First-principles data

We ran r²SCAN on MnRu2Sb (Fm-3m) and found that its unit-cell parameter a is 6.205 Å. In experiments on it, a = 6.201 Å (L21, 298 K).
When V4Cr5 (I4/mmm) is calculated with r²SCAN, the average DOS within approximately ±0.2 eV of the Fermi level is 0.741 states/eV per atom.
When a (10-10)-oriented Ga3Ge2Sc3Zn surface (P-62m) (11.8 Å thick) is calculated with r²SCAN, the workfunction is 3.4 eV.
When a V_N^{×} center (site 2 of 2) in Al2NP (P3m1) (pure-element reservoirs, 32-atom supercell) is calculated with HSE06 (remark: doubtful: it includes the strain energy of another functional's geometry), the energy of formation is 4.3 eV.
We ran r²SCAN on a neutral Te vacancy in ScAgTe2 (P-421m) (32-atom cell) and found that its average outward displacement of the defect's nearest neighbors is -0.545 Å and its maximum atomic displacement in the host lattice is 2.055 Å.
When a (110)-oriented TiV5 surface (C2/m) (10.9 Å thick) is calculated with HSE06 (remark: doubtful: it includes the strain energy of another functional's geometry), the surface formation energy is 2.4 J m-2.
We ran PBEsol on a (010)-oriented Ge3O4 surface (Pbam) (20.9 Å thick) and found that its surface formation energy is 0.4 J m-2.
When a (110)-oriented CoRh surface (I41/amd) (10.2 Å thick) is calculated with HSE12s, the computed band gap is 0.0 eV.
We ran HSE06 on a (100)-oriented Ag2Ga2Zn3 surface (C2/m) (4.3 Å thick) (remark: doubtful: it includes the strain energy of another functional's geometry) and found that its surface formation energy is 0.8 J m-2.
When an In_V center in lanthanum orthovanadate (P21/c) (on 1 of 4 sublattice sites) is calculated with HSE06, the computed largest spacing between adjacent energy levels near the Fermi level is 2.579 eV, the computed HOMO-LUMO energy gap ΔE_HL is 2.579 eV, the total spin moment per cell is 2 μ_B and the largest single-site spin moment (m_max) is 0.919 μ_B. In experiments on undoped LaVO4 (monoclinic monazite, P21/c), the band gap is 3.5 eV (powder).
We ran HSE12s on a (001) film of Y3Sc2 (about 8 Å thick ({11-21} on the underlying hexagonal axes), with La for the outermost Sc) and found that its computed band gap is 0.0 eV.
When a (010)-oriented Cd3CsLiO4 surface (Cm) (5.6 Å thick) is calculated with PBEsol, the average nearest-neighbor distance ⟨d_NN⟩ is 2.134 Å, the slab thickness between the outermost nuclei is 4.151 Å and the closest atom–atom distance is 1.905 Å.
When a V_Se^{×} center (site 3 of 4) in ReSe8Ta3 (Imm2) (24 atoms/cell) is calculated with optPBE-vdW (remark: doubtful: the average over energy may be far from the value at the Fermi level itself, and can even change the other way), the average DOS within approximately ±0.4 eV of the Fermi level is 0.241 states/eV per atom.
We ran HISS on a (001)-oriented lithium hexafluorophosphate surface (Fm-3m) (14.6 Å thick) (remark: doubtful: it includes the strain energy of another functional's geometry) and found that its surface formation energy is 0.1 J m-2.
When Ta4Mo (I4/m) is calculated with r²SCAN, the unit-cell parameter a is 7.356 Å, the c is 3.240 Å, the ρ is 15.53 g/cc, the average nearest-neighbor distance ⟨d_NN⟩ is 2.765 Å and the closest atom–atom distance is 2.765 Å.
We ran r²SCAN on Zn substituting for Hg in Sr2HgO2Br2 (C2/m) (1 in 4) and found that its substitution energy is -1.6 eV.